A sheet of VSnSe4 (P2/m) (1 layer) was studied in PBE+D3(BJ) (remark: doubtful), where its largest single-site spin moment (m_max) equals 1.059 Bohr magnetons.
Within r²SCAN, spinel CdCr2S4 (Fd-3m) is found to have a largest single-site spin moment (m_max) of 2.806 Bohr magnetons. In experiments on it, the ordered moment is 3 μB (normal cubic spinel, single crystal, for Cr, 2 K, SQUID magnetometry).
CsRbMnF6 (F-43m) was studied in PBE+U, where its largest single-site spin moment (m_max) equals 2.925 Bohr magnetons.
ferric oxychloride (Pmmn) was studied in r²SCAN (remark: not the ground state), where its largest single-site spin moment (m_max) equals 3.810 Bohr magnetons.
Within HSE, TiBiFeRuO6 (R3) is found to have a largest single-site spin moment (m_max) of 4.099 Bohr magnetons.
V substituting for Hf in Li2HfWO6 (R3) (1 in 4) was studied in GGA-PBE, where its largest single-site spin moment (m_max) equals 0.847 Bohr magnetons.
CuCrS2 (R3m) was studied in r2SCAN+rVV10, where its largest single-site spin moment (m_max) equals 2.741 Bohr magnetons. When it is measured, the ordered moment is 2.37 μB (for Cr, by neutron diffraction).
Neutral antisite Mn on the Ni sublattice (Mn_Ni) (site 2 of 2) in Ni6MnO8 (R-3m) (30-atom simulation cell) was studied in GGA-PBE, where its largest single-site spin moment (m_max) equals 3.752 Bohr magnetons.
N on the O site (N_O) (site 5 of 5) in NaH3SO5 (Cc) (10% N doping) was studied in GGA-PBEsol (remark: doubtful), where its largest single-site spin moment (m_max) equals 0.263 Bohr magnetons.
Rb3Cr2Cl9 (P63/mmc) was studied in DFT-LDA, where its largest single-site spin moment (m_max) equals 3.007 Bohr magnetons.
The neutral As vacancy (V_As) (site 3 of 5) in Ga3Al2As5 (P1) (30-atom simulation cell) was studied in LAK, where its largest single-site spin moment (m_max) equals 0.092 Bohr magnetons.
Within PBE+U, nickel(II) metaphosphate (P-31m) (remark: not the ground state) is found to have a largest single-site spin moment (m_max) of 1.785 Bohr magnetons.
Within GGA-PBEsol, Cr5Te5S3 (Cm) (remark: doubtful) is found to have a largest single-site spin moment (m_max) of 2.602 Bohr magnetons.
An atomically thin sheet of MnNiCl4 was studied in GGA-PBEsol, where its largest single-site spin moment (m_max) equals 4.293 Bohr magnetons.
V2CoNiSi2 (R3m) was studied in LAK, where its largest single-site spin moment (m_max) equals 0.878 Bohr magnetons.
The neutral Ge vacancy (V_Ge) in Mg2GeSiN4 (P21) (32-atom simulation cell) was studied in DFT-LDA (remark: doubtful), where its largest single-site spin moment (m_max) equals 0.459 Bohr magnetons.
Within GGA-PBE, ilmenite-type manganese metastannate is found to have a largest single-site spin moment (m_max) of 4.053 Bohr magnetons.
Within r²SCAN, the (001) facet of naquite (iron monosilicide) (4.4 Å thick) is found to have a largest single-site spin moment (m_max) of 2.388 Bohr magnetons.
Within rev-vdW-DF2+U, perovskite RbVF3 is found to have a largest single-site spin moment (m_max) of 2.732 Bohr magnetons.
Within GGA-PBEsol, the (0001) A-gadolinium(III) oxide surface (5.8 Å thick) is found to have a largest single-site spin moment (m_max) of 6.877 Bohr magnetons.
Zn on the Al site (Zn_Al) in InAlO3 (R3c) (site fraction 1/8) was studied in GGA-PBEsol, where its largest single-site spin moment (m_max) equals 0.093 Bohr magnetons.
Within RPBE, TiNbO4 (P-421m) is found to have a largest single-site spin moment (m_max) of 0.451 Bohr magnetons.
the (110) europium hexaboride surface (Pm-3m) (5.8 Å thick) was studied in r2SCAN+rVV10, where its largest single-site spin moment (m_max) equals 6.701 Bohr magnetons.
Within r²SCAN, the neutral Si vacancy (V_Si) (6-fold site) in GeSi5N8 (R-3m) (28-atom simulation cell) is found to have a largest single-site spin moment (m_max) of 0.474 Bohr magnetons.